Formula  Symmetry  Case  Theory  Result  measured
monoclinic TaNbC2  No. 12  -  DFT (r2SCAN)  average volume per atom 13.1 A^3/atom  -
orthorhombic Pt5Al3  No. 55  -  BEEF-vdW  formation energy -0.89 eV atom⁻¹  formation enthalpy = -704 kJ/mol (quoted from the de Boer and Pretorius compilations)
monoclinic LiCdCl3  No. 12  -  optB88-vdW  electron band mass 0.47 m_0  -
Y4S3O4  Amm2  at 3 GPa  DFT (r2SCAN)  electron band mass 0.37 m_0  -
orthorhombic Pt5Au  No. 65  -  EAM (force field)  average volume per atom 15.4 A^3/atom  -
cubic Ag3Sn  No. 225  -  SevenNet-l3i5 (machine-learned potential)  average volume per atom 19.7 A^3/atom  Ag3Sn (Pmmn): volume = 18.49 Å³/atom (diffraction)
rhombohedral Mg2Zn2S3Se  No. 160  -  DFT (LDA)  average volume per atom 20.9 A^3/atom  -
tetragonal W8Pt  No. 139  -  r2SCAN+rVV10  formation energy 0.11 eV atom⁻¹  -
rhombohedral BeCd3Te3S  No. 160  -  TPSS  electron band mass 0.13 m_0  -
monoclinic TaCl3Br  No. 12  -  GW (G0W0@HSE06)  calculated minimum direct energy gap 3.035 eV  -
monoclinic C13H10N4O5  No. 5  at a pressure of 0.5 GPa  HSE06+D3(BJ)  calculated minimum direct energy gap 2.901 eV  -
tetragonal CrRhPtPd  No. 99  under biaxial strain of +3% in the (100) plane  MACE-MPA-0 (machine-learned potential)  average volume per atom 15.0 A^3/atom  -
hexagonal GeCN2  No. 194  -  hybrid DFT (HSE06)  calculated minimum direct energy gap 1.927 eV  -
orthorhombic silicon dioxide (SiO2)  No. 40  at a pressure of 8 GPa  hybrid DFT (HSE06)  calculated electronic band gap 8.18 eV  SiO2 (hexagonal, P3121) at ambient pressure: band gap = 8.9 eV (direct)
orthorhombic VRhCoIr  No. 47  under biaxial strain of +1.6% in the (001) plane  DFT (LDA)  calculated electronic band gap 0.00 eV  -
trigonal NbSn2PtTe8  No. 156  -  rev-vdW-DF2  crystallographic density Dx 7.459 g/cc; mean nearest-neighbor separation 2.882 Å; unit cell dimension a 4.013 Å; c-axis lattice parameter 24.68 Å; avg. NN distance at the Nb site (6 neighbors) 2.868 Å  -